{"formula": "SnYLi", "sg": "P63mc, hexagonal", "xc": "r2SCAN", "V/N [Å³ per atom]": 23.3}
{"formula": "TaTl3O4", "sg": "P21, monoclinic", "xc": "HSE06", "V/N [Å³ per atom]": 23.6}
{"formula": "VNb2CAs", "sg": "Cmcm, orthorhombic", "xc": "r2SCAN", "V/N [Å³ per atom]": 14.0}
{"formula": "PtNa2S2", "sg": "Cmc21, orthorhombic", "xc": "HSEsol", "V/N [Å³ per atom]": 19.7}
{"formula": "Pt4IrFe2Mn3", "sg": "P4/mmm, tetragonal", "xc": "PBE", "V/N [Å³ per atom]": 14.2}
{"formula": "As5S6Cl7", "sg": "P1, triclinic", "xc": "r2SCAN+D4", "V/N [Å³ per atom]": 28.2}
{"formula": "CsHg4BrCl4", "sg": "C2/m", "xc": "r2SCAN+rVV10", "V/N [Å³ per atom]": 29.3}
{"formula": "Cu2GeSe3", "sg": "C2", "xc": "r2SCAN", "V/N [Å³ per atom]": 21.7, "measured": "Cu2GeSe3 (Cc): volume 21.48 Å³/atom (293 K, diffraction)"}